MACE-MPA-0 (machine-learned potential) run on hexagonal Co3MoNi3W (space group P-6m2, hexagonal), m/n superlattice, m = 1, n = 1 finished: single-crystal elastic constant C44 = 95.60 GPa, highest Gamma-point phonon wavenumber of the calculated cell = 237.7 cm-1
PET-OMAD-S (machine-learned potential) run on Sc2AlGaN4 (space group P3m1), 1 + 1 superlattice finished: single-crystal elastic constant C44 = 60.66 GPa
PET-OMat-S (machine-learned potential) run on hexagonal Ag4LaTh (space group P6/mmm, hexagonal), m/n superlattice, m = 1, n = 1 finished: single-crystal elastic constant C44 = 21.90 GPa, ν (Hill average) = 0.346, longitudinal sound velocity vl (polycrystalline) = 3.193 km s⁻¹, aggregate shear-wave velocity VS = 1.548 km s⁻¹, Debye temperature from elastic constants = 179.3 K
PET-OMat-S (machine-learned potential) run on tetragonal BCo2FeSn (space group P4/mmm, tetragonal) finished: single-crystal elastic constant C44 = 74.05 GPa, highest Gamma-point phonon wavenumber of the calculated cell = 678.9 cm-1
r2SCAN meta-GGA run on hexagonal AgBaBi (space group P63/mmc, hexagonal) finished: single-crystal elastic constant C44 = 22.12 GPa, ν (Hill average) = 0.237, longitudinal sound velocity vl (polycrystalline) = 3.090 km s⁻¹, aggregate shear-wave velocity VS = 1.813 km s⁻¹, Debye temperature from elastic constants = 185.8 K; vs experimental value: Debye temperature = 173 K (single crystal, calorimetric, low-temperature Cp/T fit with T^3 and T^5 terms)
Stillinger-Weber (force field) run on rhombohedral ordered Hg0.5Zn0.5Te0.25S0.25Se0.5 (space group R3m, rhombohedral), m/n superlattice, m = 1, n = 1 finished: single-crystal elastic constant C44 = 22.25 GPa
PET-OMat-S (machine-learned potential) run on TiGaAl2As4 (space group P-4m2) finished: single-crystal elastic constant C44 = 21.11 GPa, highest Gamma-point phonon wavenumber of the calculated cell = 361.1 cm-1
SevenNet-l3i5 (machine-learned potential) run on Mg2PI (space group R3m) finished: single-crystal elastic constant C44 = 7.17 GPa, highest Gamma-point phonon wavenumber of the calculated cell = 419.4 cm-1
PBE+D3(BJ) run on Cd4TeSSe2 (space group P3m1), 1 + 1 superlattice finished: single-crystal elastic constant C44 = 8.06 GPa, ν (Hill average) = 0.395, longitudinal sound velocity vl (polycrystalline) = 3.382 km s⁻¹, aggregate shear-wave velocity VS = 1.408 km s⁻¹, Debye temperature from elastic constants = 153.4 K
PET-OMat-S (machine-learned potential) run on hexagonal FeNiSeTe (space group P-6m2, hexagonal), m/n superlattice, m = 2, n = 2 finished: single-crystal elastic constant C44 = 11.97 GPa